Calculations on ordered InP0.5Sb0.5 in R3m with DFT (r2SCAN) yield a wavenumber of the lowest-lying optical phonon at the Brillouin zone centre (negative if imaginary) of 29.94 cm⁻¹.

With OFR2, we obtain for MgYPdRh in F-43m (using the MgYPdAu cell parameters) a ⟨vF⟩ of 4.662 10⁵ m/s.

In the lab, CB4Cl6O (R3m) at ambient pressure shows a volume of 22.69 Å³/atom (292 K, diffraction). Calculations on CB4Cl6O in R3m (external pressure of 1.5 GPa) with r²SCAN+D3(BJ) yield a cell volume per atom of 19.2 A^3/atom.

Calculations on BaLaCd2Sn2 in P-3m1 with DFT (PBEsol) yield an enthalpy of formation of -0.60 eV/atom.

With DFT (r2SCAN), we obtain for B5PAs2Sb2 in Imm2 an effective mass of electrons of 0.37 m_e.

Calculations on Mg3Y2Zr in P4/mmm with HISS+SOC yield a density of states within about 0.2 eV of the Fermi energy of 0.483 states/eV per atom.

With optPBE-vdW, we obtain for Sc2AlN3 in P2/m an effective mass of electrons of 0.25 m_e.

With WC, we obtain for ordered Cd0.25Zn0.75Te in P-4m2 a calculated energy gap of 0.82 eV.

Calculations on Sr2NiAuP2 in P-6m2 with DFT (PBEsol) yield an enthalpy of formation of -0.89 eV/atom.

Calculations on MoAu3Zn2 in P4/mmm with DFT (r2SCAN) yield a product of resistivity and electron mean free path along the c direction of 18.81 10⁻¹⁶ Ω m².

With DFT (PBEsol), we obtain for In3AlGa2P6 in C2/m a density of states within about 0.4 eV of the Fermi energy of 0.480 states/eV per atom, an arithmetic mean of the Voigt and Reuss shear moduli of 30.00 GPa, an E_Hill of 81.16 GPa, an ω_max(Γ) of the simulation cell of 286.2 cm⁻¹, a Hill-averaged Poisson ratio of 0.353 and a longitudinal wave velocity of the polycrystalline aggregate of 5.002 km/s.

Calculations on Pd7Cd in Fm-3m with DFT (r2SCAN) (remark: without LO-TO splitting) yield a highest phonon wavenumber at q = 0 (without LO–TO splitting) of 218 cm⁻¹.

Calculations on NaLiZnSe2 in P3m1 with AM05 yield an enthalpy of formation of -0.96 eV/atom.

With DFT (PBEsol), we obtain for Ti2InAlC in P4/mmm a wavenumber of the lowest-lying optical phonon at the Brillouin zone centre (negative if imaginary) of 162.7 cm⁻¹, a ρab (phonon-limited, 300 K) of 42.23 μΩ cm, a ρc (phonon-limited, 300 K) of 40.35 μΩ cm, a λ of 0.488 and an electron mean free path λ (300 K) of 3.388 nm.

Calculations on Cu2HgBr2I2 in P1 with DFT (r2SCAN) yield an enthalpy of formation of -0.47 eV/atom.

Calculations on β-InSe in P63/mmc (-0.5% uniaxial strain along [11-20]) with PET-OMAD-S+D3(BJ) (machine-learned potential) yield a strain energy per atom of 0.134 meV atom⁻¹ and an axial stress under uniaxial loading (tensile positive) of -0.293 GPa.